Calculated properties

We ran AM05 on Ba1 Cu2 S2 (space group No. 139) and found that its computed lowest direct band-gap energy E_dir is 0.444 eV. As measured, Ba1 Cu2 S2 (α, Pnma) has a band gap of 2.3 eV.

When InSiTe3 (space group P-31m) (+1.5% shear strain between [11-20] and [1-100]) is calculated with HSE03, the computed lowest direct band-gap energy E_dir is 1.096 eV and the median optical transition energy is 3.827 eV.

When C₆H₄Br₂S (space group No. 14) is calculated with HSE06+D3, the computed lowest direct band-gap energy E_dir is 3.648 eV.

When Lu2 O12 Pb2 W2 Zn1 (space group No. 148) is calculated with HSE12s, the computed lowest direct band-gap energy E_dir is 3.782 eV.

We ran DD-r2SCANH on Rb2NaCoH6 (space group P-3m1) (+1.2% shear strain between [0001] and [1-100]) and found that its computed lowest direct band-gap energy E_dir is 6.430 eV and its median optical transition energy is 12.08 eV.

When ordered Ba₂Al₀.₅In₀.₅SnSb (space group No. 6) is calculated with TASK, the computed lowest direct band-gap energy E_dir is 0.444 eV.

When ordered Mg₀.₂Cd₀.₄Hg₀.₄Te (space group No. 44) (+4.5% (001) biaxial strain) is calculated with evGW0@r2SCAN, the computed lowest direct band-gap energy E_dir is 0.747 eV.

We ran HSE06 hybrid DFT on fergusonite lanthanum orthoniobate (space group No. 15) and found that its computed lowest direct band-gap energy E_dir is 5.529 eV. Experiment gives it a band gap of 4.35 eV (monoclinic fergusonite, powder, UV-vis diffuse reflectance).

When CaZnAs (space group C2/m) is calculated with GGA-PBEsol, the computed lowest direct band-gap energy E_dir is 0.755 eV.

When Na4UO5 (space group I4/m) is calculated with HSE06 hybrid DFT, the computed lowest direct band-gap energy E_dir is 4.278 eV and the directionally averaged hole effective mass (harmonic mean) is 3.097 m0.

When Sr8SnPbO12 (space group R-3) (+2% uniaxial strain along [11-20], other dimensions held) is calculated with r2SCAN meta-GGA, the computed lowest direct band-gap energy E_dir is 2.815 eV.

When C₃H₁₂AlN (space group No. 160) ((11-20) biaxial strain, ε_∥ = +3.6%, ε_⊥ = 0) is calculated with DD-r2SCANH, the computed lowest direct band-gap energy E_dir is 9.185 eV.

When a 2D slab of Ge3 S4 Se1 Te1 is calculated with HSE06@PBE, the computed lowest direct band-gap energy E_dir is 1.152 eV.

We ran HSE06 hybrid DFT on Mg3 N4 Pb1 Sr1 (space group No. 8) (ε_[001] = -3%, uniaxial) and found that its computed lowest direct band-gap energy E_dir is 1.345 eV.

We ran HSE06 hybrid DFT on lithium metaantimonate (space group No. 167) and found that its computed lowest direct band-gap energy E_dir is 3.890 eV.

We ran evGW0@PBEsol on F2 O2 Pd1 (space group No. 2) (at 0.5 gigapascals) and found that its computed lowest direct band-gap energy E_dir is 2.835 eV.

When SbS2 (space group C2/m) (started as C2) is calculated with HSE06+D3(BJ), the computed lowest direct band-gap energy E_dir is 2.086 eV.

We ran HSE06 hybrid DFT on ordered Mg₀.₅Hg₀.₂₅Zn₀.₂₅Se₀.₇₅S₀.₂₅ (space group No. 8) (at 3 gigapascals) and found that its computed lowest direct band-gap energy E_dir is 2.392 eV and its directionally averaged hole effective mass (harmonic mean) is 0.399 m0.

When Ca3 Hf1 O7 Zr1 (space group No. 107) is calculated with GW (G0W0@HSE06), the computed lowest direct band-gap energy E_dir is 5.866 eV.

We ran vdW-DF-C09 on Bi3 S9 Sb2 Sc1 (space group No. 156) and found that its computed lowest direct band-gap energy E_dir is 0.581 eV.

When orthorhombic barium silicide (space group No. 62) (at 2 gigapascals) is calculated with r2SCAN meta-GGA, the computed lowest direct band-gap energy E_dir is 1.036 eV. As measured, BaSi2 (Pnma) has a smallest direct gap of 1.39 eV (film, 500 nm, 295 K, direct absorption edge from photocurrent spectrum).

We ran DD-r2SCANH on Cl1 F3 K2 Pd1 (space group No. 38) and found that its computed lowest direct band-gap energy E_dir is 6.028 eV and its median optical transition energy is 15.98 eV.

We ran HSE06 hybrid DFT on Ag5 As2 Cu1 S8 (space group No. 5) (at 1.5 gigapascals) and found that its computed lowest direct band-gap energy E_dir is 1.663 eV.

We ran HSE06 hybrid DFT on ordered Mg₂Zn₀.₅Hg₀.₅As₂ (space group No. 156) (under uniaxial strain of -4.5% in the [0001] direction, other dimensions fixed) and found that its computed lowest direct band-gap energy E_dir is 0.917 eV, its median optical transition energy is 4.162 eV, its strain-induced change in total energy is 15.13 meV atom⁻¹ and its uniaxial stress σ (positive in tension) is -5.315 GPa.